monoclinic Ga1 O12 Pu3 Rb2 [C2/m] by r²SCAN+U -> Ga NQCC (absolute value) 25.9 MHz, Ga NQR frequency ν_NQR (highest line) 12.9 MHz
trigonal Al3 Ru4 Sc2 [P-3m1] by DFT-r2SCAN -> average Sc Bader charge 1.51 e, average Ru Bader charge -1.82 e, average Al Bader charge 1.43 e
CuAsF6 [Fm-3m] by DFT-r2SCAN -> ratio of bulk to shear moduli (K/G) 3.96, P-wave velocity VP 4.63 km/s, shear wave velocity 2.01 km/s, Debye sound velocity vD 2.27 km/s, Debye temperature TD 276 K, minimum lattice thermal conductivity κ_min 0.80 W/m·K
orthorhombic Br2 Cl2 K2 Mn1 [Immm] by r²SCAN+U+rVV10 -> electron effective mass for density of states calculations 0.94 m_e, effective density of states in the conduction band at room temperature 2.3e+19 cm⁻³, energy offset of the next same-spin conduction band 0.37 eV, mh* 1.6 m_e, m*_DOS,h 3.9 m_e, valence band effective density of states Nv at room temperature 2e+20 cm⁻³
BiMn6O8(PO4) [F-43m] by r²SCAN+U -> 6s-projected electron count per Bi site in the occupied bands 1.8, occupied Bi 6s band centre relative to EF -8.85 eV, 6p-projected electron count per Bi site in the occupied bands 1.2, occupied Bi 6p band centre relative to EF -5.09 eV, 3d-projected electron count per Mn site in the occupied bands 5.0, occupied Mn 3d band centre relative to EF -4.27 eV
RbRuF6 [R-3m] by DFT-r2SCAN -> energy offset of the next same-spin conduction band 0.01 eV, spacing between the uppermost valence band and the next one of like spin 0.00 eV
orthorhombic B4 Ni1 Y1 [Cmmm] by DFT-r2SCAN -> DOS at EF 0.33 per eV per atom
C7H4FeN2O6 [Pna21] by r²SCAN+rVV10 -> formation enthalpy -0.63 eV/atom
CrThSe3 [Pnma] by DFT-r2SCAN -> valence band effective density of states Nv at room temperature 1.3e+20 cm⁻³, spacing between the uppermost valence band and the next one of like spin 0.00 eV, depth of the opposite-spin valence-band top below the VBM 0.81 eV
tetragonal ordered Ni3Sb0.5As0.5 [P4/mmm] by DFT-r2SCAN -> formation enthalpy -0.09 eV/atom
trigonal Br1 Cl1 Gd1 H1 [P-3m1] by r²SCAN+rVV10 shifted to the HSE06 gap -> refractive index at 589 nm (E ⊥ c) 2.05, refractive index n in the crystallographic c direction at λ = 589 nm 1.96
rhombohedral Ag3 S8 Ti3 [R-3m] by DFT-r2SCAN (remark: elastically unstable) -> C11 116 GPa, C12 54.6 GPa, C13 59.5 GPa, C33 121 GPa, C44 -1.6 GPa, C14 7.0 GPa
orthorhombic Sb2 Te1 Y3 [Immm] by r²SCAN+rVV10 -> B0 67 GPa
LaPd4Cu [Cmmm] by DFT-r2SCAN -> mean Bader basin volume V_Bader of La 20.7 Å^3, mean Bader basin volume V_Bader of Pd 18.2 Å^3, mean Bader basin volume V_Bader of Cu 13.2 Å^3
hexagonal Co3 Rh3 W2 [P-6m2] by DFT-r2SCAN -> normalized volume derivative of the magnetic moment, (V/M)(dM/dV) 2.23, B 263 GPa
rhombohedral graphite (C) [R-3m] by r²SCAN+rVV10 -> modulus of elasticity in shear 121 GPa, Young's modulus E 292 GPa, Poisson coefficient 0.20, density 2.28 g/cm3, B 37.7 GPa, universal anisotropic index 104 [lab value: C (diamond, Fd-3m): shear modulus 535 GPa (Voigt-Reuss-Hill average), Young's modulus 1100 GPa (approximate value), Poisson's ratio 0.07 (indenter), bulk modulus 442 GPa (ultrasonic measurement); C (hexagonal (graphite), P63/mmc): density 2.25 g/cm³]